Simulation summary

Heusler FeCo₂Si | HISS | net magnetization: 1.5 μB/atom; vs observed: saturation moment per atom = 1.48 μB (1.8 K, SQUID magnetometry)
SmInTe₂ [No. 166] | PBEsol | net magnetization: 1.4 μB/atom
Zn₂VSe₄ [No. 82] | HSE06 | net magnetization: 0.1 μB/atom
inverse Heusler Mn₂CoGe | optB86b-vdW | net magnetization: 0.7 μB/atom; vs observed: saturation moment per atom = 0.7475 μB (polycrystal, 5 K, SQUID)